Computed values

DFT-PBEsol predicts that MgCdCu2O4 (Pm) has an avg. NN distance at the Cu site (4 neighbors) of 1.955 angstrom.

GFN1-xTB (tight binding) gives 10H-silicon carbide (P3m1, No. 156) (-1% [1-100] uniaxial strain) a cell volume per atom of 11.2 A^3/atom. In experiments on unstrained SiC (P3m1), the volume is 10.34 Å³/atom (diffraction).

PBE+D3(BJ) gives In<sub>2</sub>GaAlO<sub>6</sub> (Cm, No. 8) a formation energy per atom of -1.89 eV atom⁻¹.

DFT-PBE gives LaSi<sub>2</sub>NbO<sub>8</sub> (I-4m2, No. 119) (remark: doubtful) a m<sub>e</sub>* of 5.91 m₀.

PBE+U gives CsNiSnF<sub>7</sub> (Cmcm, No. 63) a maximum local spin moment of 1.850 μ_B.

LAK gives α-tin (Fd-3m, No. 227) (remark: without LO-TO splitting) a highest optical phonon frequency at Γ of 180 cm-1. In experiments on Sn (alpha (diamond cubic), Fd-3m), the highest zone-centre phonon is 196.7 cm⁻¹ (film, 300 K, Raman mapping).

DFT-PBE gives La<sub>3</sub>FeAl<sub>2</sub>O<sub>9</sub> (P4/mmm, No. 123) (remark: doubtful: the k-mesh, or the interpolation on it, may be too coarse) a total magnetic moment per atom of 0.17 μ_B/atom.

PBE+D3(BJ) predicts that TaAsBr (P-6m2, No. 187) (using the TaAsI cell parameters) has a mean distance to the closest neighbouring atom of 2.667 angstrom and an avg. NN distance at the Br site (3 neighbors) of 2.701 angstrom.

DFT-PBE gives H<sub>2</sub>PbFe<sub>2</sub>As<sub>2</sub>O<sub>10</sub> (C2/m, No. 12) (remark: doubtful) a N(E) within ~0.4 eV of E<sub>F</sub> of 0.265 states/eV per atom.

rigid-ion Morse (force field) predicts that MgZr<sub>2</sub>O<sub>5</sub> (Cmcm, No. 63) ((001) in-plane biaxial strain of +1.5%, no out-of-plane cell relaxation) has an E<sub>strain</sub> of 8.144 meV per atom and a mean biaxial stress (tension positive) of 6.026 GPa.

DFT (LDA) gives ZrAg (R-3m, No. 166) a N(E) within ~0.2 eV of E<sub>F</sub> of 0.999 states/eV per atom, an average Fermi velocity of 3.875 10⁵ m/s and an energy per atom referenced to the P4/nmm structure of 207.7 meV per atom.

DFT-PBEsol gives ordered Ga<sub>0.75</sub>Al<sub>0.25</sub> (P4/mmm, No. 123) a lowest Γ-point phonon frequency excluding acoustic modes (imaginary reported as negative) of 46.80 cm-1.

MACE-MPA-0 (machine-learned potential) predicts that RuCuAl<sub>2</sub> (Cmme, No. 67) (+1.2% [100] uniaxial strain) has an E<sub>strain</sub> of 1.762 meV per atom and an applied uniaxial stress (σ > 0 for tension) of 3.409 GPa.

DFT (LDA) gives Na3OCl (Pm-3m) (-1% biaxial strain in the (001) plane) a static dielectric constant of 14.1.

DFT (r2SCAN) predicts that Fe2Ru3Ni3 (Pmmm) (+2.4% uniaxial strain along [010]) has a total magnetic moment per atom of 0.99 μ_B/atom.

DFT-PBEsol gives CaSrTiZrO<sub>6</sub> (F-43m, No. 216) a ρ of 4.735 g/cm3, a mean distance to the closest neighbouring atom of 2.126 angstrom, a cell parameter a of 7.984 angstrom and an avg. NN distance at the Ca site (12 neighbors) of 2.823 angstrom.